Computed values

We ran LDA on AlIn2Se3 (space group P1) (+3.6% uniaxial strain along [010]) and found that its computed band gap is 0.50 eV.
We ran LDA on Sc3SnO2 (space group P63/mmc) (+2.25% shear strain between [0001] and [1-100]) and found that its computed band gap is 0.00 eV.
When Pb0.8Sn0.2S (alloy, Pnma) is measured, the band gap is 1.22 eV (295 K, diffuse reflectance). When SnPb4S5 (space group R-3m) is calculated with HSE06, the computed band gap is 0.61 eV.
When InAsSTe2 (space group Imm2) (on the lattice of InSbSTe2) is calculated with r²SCAN, the computed band gap is 0.00 eV.
We ran PBEsol on rhombohedral CuIn2Bi (space group #160) and found that its computed band gap is 0.00 eV.
We ran r²SCAN on hexagonal Ti3Cu4SiGe (space group #174) (using the Hf3Cu4SiGe cell parameters) and found that its computed band gap is 0.00 eV.
We ran r2SCAN-L on Ni3AlSn2 (space group P4/mmm) (at 2.5 GPa) and found that its computed band gap is 0.00 eV.
When triclinic Cu2HgSiS2TeSe (space group #1) (-4.5% isotropic strain within the (001) plane) is calculated with LDA, the computed band gap is 0.29 eV.
We ran PBEsol on Ge4SeTe3 (space group Cm) (-3.6% biaxial strain in the (001) plane) (remark: doubtful: the gap is so narrow that the bands may be crossed or inverted) and found that its computed band gap is 0.04 eV.
We ran HSE06 on orthorhombic ScSi2 (space group #63) (under +3% shear between [010] and [100]) and found that its computed band gap is 0.00 eV.
We ran HSE06 on trigonal Nb4Mo3Ir2 (space group #164) and found that its computed band gap is 0.00 eV.
We ran HISS on W10O29 (space group P2/m) (remark: doubtful: the cell isn't fully relaxed) and found that its computed band gap is 0.00 eV.
We ran PBEsol on cubic Ca2NiO4 (space group #227) (using the Sr2NiO4 cell parameters) and found that its computed band gap is 0.00 eV.
In the lab, unstrained SiO2 (phase not stated) shows a band gap of 9.0 eV (indirect). When β-tridymite SiO2 (space group #194) (under +2.25% shear between [11-20] and [0001]) is calculated with rSCAN, the computed band gap is 6.06 eV.
When monoclinic Ca4Au2S (space group #11) is calculated with HSE06, the computed band gap is 0.00 eV.
We ran SCAN on cubic In2CaGe (space group #225) (using the Li2CaGe cell parameters) and found that its computed band gap is 0.00 eV.
When monoclinic GeH2Br2 (space group #15) is calculated with GW (G0W0 from HSE06), the computed band gap is 7.20 eV.
As measured, V2Ir (phase not stated) has a band gap of 0 eV (a metal, no gap). We ran PBEsol+DMFT on V2Ir (space group Fd-3m) and found that its computed band gap is 0.00 eV.
We ran r²SCAN on rhombohedral NaBe2Zn2P3 (space group #166) (ordered R-3m structure with 100% unlike-atom pairs) and found that its computed band gap is 0.38 eV.
When trigonal Cd2SnS2Te (space group #156) (using the Pb2SnS2Te cell parameters) is calculated with SCAN (remark: doubtful: a control may not isolate what it is meant to, or may not be quite as described), the computed band gap is 0.15 eV.
When V2GaC MAX phase (+2.4% biaxial strain parallel to (10-10), zero out-of-plane strain) is calculated with HSEsol, the computed band gap is 0.00 eV.
We ran HSE06 on V10Ru (space group C2/m) (-2% biaxial strain in the (001) plane) and found that its computed band gap is 0.00 eV.
When cubic Cs2InBiBr6 (space group #225) (+1% isotropic strain within the (001) plane) is calculated with HSE06, the computed band gap is 1.47 eV.
We ran r²SCAN on tetragonal NaAgGaAlO4 (space group #82) (ordered I-4 structure with 100% unlike-atom pairs) and found that its computed band gap is 1.64 eV.
When Pt2AgNiSi4 (space group Pm) is calculated with PBEsol, the computed band gap is 0.00 eV.
When cubic Sr2NiTaO6 (space group #225) is calculated with SCAN, the computed band gap is 0.00 eV.
We ran HSE12 on tetragonal SrCaB4C4 (space group #97) and found that its computed band gap is 1.16 eV.
When unstrained SnO2 (rutile, P42/mnm) is measured, the band gap is 3.7 eV (0 K). When rutile SnO2 (space group P42/mnm) (-2.25% biaxial strain in the (100) plane) is calculated with r²SCAN, the computed band gap is 2.03 eV.
We ran sX-LDA on K5PtAuO2 (space group P4/mmm) and found that its computed band gap is 0.73 eV.
When monoclinic In2SeS (space group #11) is calculated with r2SCAN+D3(BJ), the computed band gap is 1.01 eV.
When monoclinic Rb2LaYO4 (space group #10) (using the K2LaYO4 cell parameters) is calculated with HSE06, the computed band gap is 4.54 eV.
When orthorhombic Co3Ni3GeSi5 (space group #25) is calculated with PBEsol+DMFT, the computed band gap is 0.00 eV.